Crystal; Symmetry; System; Theory; Remark; Result; expt.
HfTi3Se8 (hafnium titanium selenide); P-4m2; under 1 GPa; LDA; -; volume per atom 20.4 Å³ per atom; -
Ru2CoIrSi8 (ruthenium cobalt iridium silicide); R3m; under 6 GPa; PBEsol; -; volume per atom 13.9 Å³ per atom; -
RbTlF4 (rubidium thallium fluoride); P4/mbm; -; PET-MAD-S 1.6 (machine-learned potential); without LO-TO splitting; top zone-centre optical mode 528 1/cm; -
AlB2N2P; Cm; -; PW91; -; orientationally averaged effective hole mass (harmonic average) 0.506 m0; -
HfZrN2 (hafnium zirconium nitride); P4/mmm; under 3 GPa; RPBE; -; "average DOS within approximately ±0.2 eV of the Fermi level 0.323 states/eV per atom; mean Fermi speed 9.731 10⁵ m/s"; -
SbGaN2; P-4m2; -; PBE; -; wavenumber of the lowest-lying optical phonon at the Brillouin zone centre (negative if imaginary) 116.7 1/cm; -
TiGeO4; Cmmm; under biaxial strain of -2% in the (100) plane; PBE+U; -; "total energy per atom referenced to zero strain 14.48 meV atom⁻¹; direction-averaged in-plane stress σip (positive for tension) -11.56 GPa"; -
chalcopyrite CuGaSe2; -; -; PBEsol; -; wavenumber of the lowest-lying optical phonon at the Brillouin zone centre (negative if imaginary) 63.83 1/cm; -
PbVB3O7; Cmme; -; r2SCAN; -; net magnetic moment μ 0.00 μB per atom; -
Cd3SSe2; R3; under biaxial strain of +2% in the (0001) plane; PBE+D3(BJ); -; electron band mass 0.08 m0; -
YSc2InN4 (yttrium scandium indium nitride); I-4m2; -3% [110] uniaxial strain; PET-OMat-S (machine-learned potential); -; "total energy per atom referenced to zero strain 10.71 meV atom⁻¹; tension-positive uniaxial stress -9.251 GPa"; -
K6NiO4 (potassium nickel oxide); P6_3mc; -; PBE+U; -; volume per atom 19.3 Å³ per atom; -
Sc2GaN3 (scandium gallium nitride); C2/m; -; GLLB-SC; -; electron band mass 0.45 m0; -
PbF2 (lead fluoride); P4_12_12; -; PET-MAD-S 1.6 (machine-learned potential); -; volume per atom 18.0 Å³ per atom; PbF2 (Fm-3m): volume = 18.02 Å³/atom (diffraction)
SrMgPt6O8 (strontium magnesium platinum oxide); Pm-3; cell parameters taken from CaMgPt6O8; PBE; doubtful; average DOS within approximately ±0.4 eV of the Fermi level 0.223 states/eV per atom; -
Si5C3; P-43m; -; HSE06+D3(BJ); -; computed band gap Eg 0.00 eV; -